We ran DFT (PBE) on Ga4AlN5 (I-4) (remark: doubtful: it includes the strain energy of another functional's geometry) and found that its formation energy is -0.63 eV/atom.

We ran r2SCAN meta-GGA on CaF2-type NiSi$_{2}$ and found that its volume is 13.0 Å³/atom. As measured, it has a volume of 13.17 Å³/atom (diffraction).

We ran DFT (PBE) on InHF$_{2}$ (P4/mmm) and found that its formation energy is -1.55 eV/atom.

We ran DFT (PBEsol) on a sheet of InGa5Te6 and found that its hole mass (harmonic mean over directions) is 0.351 m_e.

We ran DFT (PBE) on In$_{2}$GaAlO$_{6}$ (P-6m2) ((0001) biaxial strain, ε = +0.5%) and found that its computed smallest direct gap is 2.157 eV.

When Sr$_{2}$CaRu$_{3}$O$_{9}$ (P4/mmm) is calculated with DFT (PBEsol), the net magnetic moment is 0.33 μB/atom.

We ran DFT-LDA on PdNiSi (P3m1) (remark: doubtful: it includes the strain energy of another functional's geometry) and found that its formation energy is -0.50 eV/atom.

When Sb$_{2}$AsPO$_{10}$ (C2) (-2.25% strain applied along the [001] axis) is calculated with HSE06@PBE, the computed smallest direct gap is 4.031 eV.

When Nb$_{5}$MoC$_{3}$N$_{3}$ (P3m1) is calculated with SevenNet-l3i5 (machine-learned potential), the volume is 11.0 Å³/atom.

We ran DFT-LDA on Sn3Sb4 (Fd-3m) (at 3 GPa) and found that its density of states within about 0.4 eV of the Fermi level is 0.628 states/eV per atom.

We ran DFT (PBEsol) on β-NiAl (-0.8% strain applied along the [001] axis) and found that its volume is 11.8 Å³/atom. Experimentally, unstrained NiAl (Pm-3m) has a volume of 11.96 Å³/atom (diffraction).

When KTlCr$_{2}$F$_{6}$ (Fm-3m) is calculated with AM05, the net magnetic moment is 0.80 μB/atom.

We ran DFT (PBE) on Co$_{5}$B$_{2}$P (I4/mcm) and found that its net magnetic moment is 0.27 μB/atom.

When C (R-3) is calculated with PET-OMat-S (machine-learned potential), the volume is 5.7 Å³/atom. In the lab, C (Fd-3m) shows a volume of 5.67 Å³/atom (293 K, diffraction).

We ran DFT (PBE) on ScBiO$_{3}$ (Pm-3m) and found that its volume is 13.6 Å³/atom. As measured, ScBiO3 (C2) has a volume of 13.73 Å³/atom (diffraction).

When In$_{3}$GaSe$_{3}$S (P3m1) ((0001) biaxial strain, ε = -1%) is calculated with rVV10, the energy relative to the unstrained cell is 1.354 meV/atom and the mean in-plane stress, positive in tension is -0.790 GPa.